Simulation summary

With HSE06@PBE, we obtain for Ga2InP2As in Imm2 (-1.2% uniaxial strain parallel to [100]) a calculated VBM–CBM gap of 1.47 eV.

Calculations on SiSSe in P3m1 with GW (G0W0 from PBE) yield a calculated VBM–CBM gap of 1.42 eV.

With HSE06, we obtain for LuSH in P4/nmm a calculated VBM–CBM gap of 1.25 eV.

With HSE06, we obtain for rock-salt aluminum phosphide a calculated VBM–CBM gap of 0.00 eV. Measurements on AlP (phase not stated) find a band gap of 2.45 eV (approximate).

With PBEsol, we obtain for CoReP in Pnma (under +1.12% shear between [010] and [100]) a calculated VBM–CBM gap of 0.00 eV.

Calculations on In3Al2As4Sb in Cm with HSE06 yield a calculated VBM–CBM gap of 1.08 eV.

Calculations on TiO2-II in Pbcn with LDA+U yield a calculated VBM–CBM gap of 2.79 eV. As measured, TiO2 (Pbcn) has a band gap of 3.18 eV (powder, nanostructure, valence-loss EELS and UV-VIS diffuse reflectance).

Calculations on FeAlBi2O6 in R3 (-1.5% uniaxial strain parallel to [0001]) with HSEsol (remark: not the ground state) yield a calculated VBM–CBM gap of 3.11 eV.

Calculations on Ti2CaBaO6 in P4/mmm with HSEsol yield a calculated VBM–CBM gap of 3.27 eV.

Calculations on Ge2V2Te5 in P-3m1 with HSEsol yield a calculated VBM–CBM gap of 0.00 eV.

With PBE+D3, we obtain for monoclinic indium monoselenide (under uniaxial strain of +2.25% in the [010] direction, other dimensions fixed) a calculated VBM–CBM gap of 0.75 eV. Experimentally, unstrained InSe (phase not stated) has a band gap of 1.3 eV (300 K).

With HSE06@PBE, we obtain for ZrHfBa2O6 in P4/mmm a calculated VBM–CBM gap of 5.17 eV.

With r2SCAN0, we obtain for vanadium pentoxide in Pbam (at the lattice parameters of Ta2O5) (remark: doubtful: a control may not isolate what it is meant to, or may not be quite as described) a calculated VBM–CBM gap of 2.72 eV. Experimentally, unstrained V2O5 (orthorhombic alpha-V2O5, Pmmn) has an optical gap of 2.47 eV (powder, UV-Vis absorption).

With PBE+D3(BJ), we obtain for Mo2S3Se in P-3m1 a calculated VBM–CBM gap of 0.55 eV. In the lab, Mo2S3Se (alloy, P63/mmc) shows an optical gap of 1.79 eV (1 layer, photoluminescence).

With revPBE, we obtain for CdCuO2 in P4/nmm a calculated VBM–CBM gap of 0.00 eV.

Calculations on Pb4Se3Te in P4mm with rev-vdW-DF2 yield a calculated VBM–CBM gap of 0.30 eV.

Calculations on rhombohedral BiFeO3 in R3c (at 10 GPa) with PBEsol yield a calculated VBM–CBM gap of 0.81 eV.

Calculations on sinoite (disilicon dinitride oxide) (+1.2% (001) biaxial strain) with PBE yield a calculated VBM–CBM gap of 4.70 eV.

With PBE, we obtain for GeSiO4 in P2 a calculated VBM–CBM gap of 4.23 eV.

Calculations on alpha′-V2NaO5 (12 GPa) with PBE yield a calculated VBM–CBM gap of 0.00 eV. Measurements on V2NaO5 (Pmmn) at ambient pressure find an optical gap of 0.9 eV (single crystal, 300 K, ellipsometry).

Calculations on Ba2NF in P-3m1 (+4.5% (0001) biaxial strain) with GLLB-SC yield a calculated VBM–CBM gap of 3.42 eV.

Calculations on NbTaLi2O6 in R3 ((0001) biaxial strain, ε_∥ = +2.4%, ε_⊥ = 0) with PW91 yield a calculated VBM–CBM gap of 3.48 eV.

With PBEsol, we obtain for PtCuW2 in Pmm2 (at the lattice parameters of W2IrPt) a calculated VBM–CBM gap of 0.00 eV.

With PBE, we obtain for Na2Ba6BiAsO12 in R-3 a calculated VBM–CBM gap of 2.05 eV.